Simulation summary

K2LiAgThO4 (No. 8) by PBEsol => computed lowest direct band-gap energy E_dir 2.969 eV
HfTi4Mn (No. 12), (001) in-plane biaxial strain of -3.6% by r2SCAN => d_max from Hf to its first coordination shell 3.163 Å, strain perpendicular to the (001) plane 2.804 %
La6BiSe12 (No. 148) by r2SCAN => density of states within about 0.4 eV of the Fermi energy 0.331 states/eV per atom
C15 TiCo2, (110) in-plane biaxial strain of +2% by MEAM (force field) => atomic volume 12.5 A^3/atom; vs measured: unstrained TiCo2 (Fd-3m): volume = 12.55 Å³/atom (diffraction)
CsGeSbI6 (No. 149) by MACE-MPA-0 (machine-learned potential) => minimum optical phonon frequency ω_min at the Γ point (imaginary modes negative) 22.85 1/cm
Rb2Cd2SnTe4 (C2/m), on the lattice of Cs2Cd2SnTe4 by PBEsol => computed lowest direct band-gap energy E_dir 1.259 eV
BeZn2PbTe4 (P-42m) by PET-OMat-S (machine-learned potential) => E_form -0.28 eV atom⁻¹
ZrTaV2Ge2 (No. 99) by PET-OMat-S (machine-learned potential) => bulk elastic modulus 165 GPa
CuAgMnSiTe4 (No. 82) by PBEsol => atomic volume 27.7 A^3/atom
ordered Sn0.6Si0.4 (No. 44), +0.5% [010] uniaxial strain by SevenNet-l3i5 (machine-learned potential) => atomic volume 29.1 A^3/atom
ordered CsSnCl2.5I0.5 (No. 38), (001) in-plane biaxial strain of +1% by M06-2X => computed electronic band gap 4.25 eV
CsCuC2 (No. 123) by vdW-DF3-opt2 => atomic volume 27.3 A^3/atom
ordered GaP0.25As0.25Sb0.5 (No. 160), under 3 GPa by r2SCAN+rVV10 => density of states within about 0.2 eV of the Fermi energy 0.017 states/eV per atom
Pb4ZnS3Se2 (No. 160) by MACE-MPA-0 (machine-learned potential) => atomic volume 26.7 A^3/atom
ordered Cs0.5Rb0.5InBr3 (No. 8) by DD-RSH-CAM => computed electronic band gap 5.24 eV
CuIn2SbSe2 (No. 119) by PET-OMat-S+D3(BJ) (machine-learned potential) => E_form -0.22 eV atom⁻¹
Ru4S3OCl4 (No. 156) by rVV10 => density of states within about 0.4 eV of the Fermi energy 0.855 states/eV per atom, spin polarization around the Fermi energy -5.60 %, Voigt–Reuss–Hill shear modulus 19.17 GPa, Young's modulus (Voigt–Reuss–Hill average) 50.67 GPa, second-order elastic constant C11 128.8 GPa, second-order elastic constant C12 56.64 GPa
NbS2IBr (P-1), on the lattice of NbSe2IBr by r2SCAN+D3(BJ) => mean nearest-neighbor separation 2.448 Å, mean first-shell distance ⟨R⟩ for the S site 2.017 Å
Sc3AlO (No. 47), in the Sc3InO lattice by rev-vdW-DF2 => density of states within about 0.2 eV of the Fermi energy 0.596 states/eV per atom
Na4ZnAs2 (R-3m) by PET-MAD-S 1.6 (machine-learned potential) => bulk elastic modulus 23 GPa
HgAlGaSe2 (No. 12) by PBEsol => E_form -0.44 eV atom⁻¹
Ag2CdSiSSe3 (No. 8), (001) in-plane biaxial strain of +1% by PBEsol (remark: without LO-TO splitting) => ω_max(Γ) 458 1/cm
MgCd5Se6 (C222) by PBEsol (remark: without LO-TO splitting) => ω_max(Γ) 278 1/cm
WZ AlAs, under 1 GPa by PBEsol => minimum optical phonon frequency ω_min at the Γ point (imaginary modes negative) 65.33 1/cm, directionally averaged lattice thermal conductivity κL at 300 K 58.73 W m⁻¹ K⁻¹, κph(300 K) perpendicular to the c axis 58.27 W m⁻¹ K⁻¹, phonon thermal conductivity along the c-axis at 300 K 59.65 W m⁻¹ K⁻¹, κl,avg (300 K, no isotope scattering) 58.73 W m⁻¹ K⁻¹; vs measured: AlAs (F-43m) at ambient pressure: thermal conductivity = 0.91 W/(cm K); AlAs (sphalerite, F-43m) at ambient pressure: thermal conductivity = 84 W/(m K) (300 K); AlAs (zincblende, F-43m) at ambient pressure: thermal conductivity = 0.91 W/(cm K), or 91 W/(m K) (300 K)
GeHfO3 (No. 11) by r2SCAN (remark: doubtful) => hole eff. mass (directional harmonic avg.) 1.549 m₀
ordered In2Se2.5S0.5 (No. 8), -2.4% [010] uniaxial strain by PET-OMat-S+D3(BJ) (machine-learned potential) => minimum optical phonon frequency ω_min at the Γ point (imaginary modes negative) 24.04 1/cm
ZrVAl2 (No. 123) by r2SCAN+SOC => computed electronic band gap 0.00 eV
BeZn3Te4 (No. 115), (100) in-plane biaxial strain of +2.4% by LDA => strain energy 9.853 meV atom⁻¹, mean biaxial stress (tension positive) 2.574 GPa
epsilon-Ag3Sn by PBEsol => atomic volume 18.2 A^3/atom; vs measured: volume = 18.49 Å³/atom (diffraction)
Ga2AlAsSb2 (No. 119), -2% [110] uniaxial strain by PBEsol (remark: without LO-TO splitting) => ω_max(Γ) 279 1/cm
CuAg2C3N3S3 (Cm) by PBEsol => atomic volume 19.8 A^3/atom
TiPtSi (No. 216) by r2SCAN => atomic volume 16.8 A^3/atom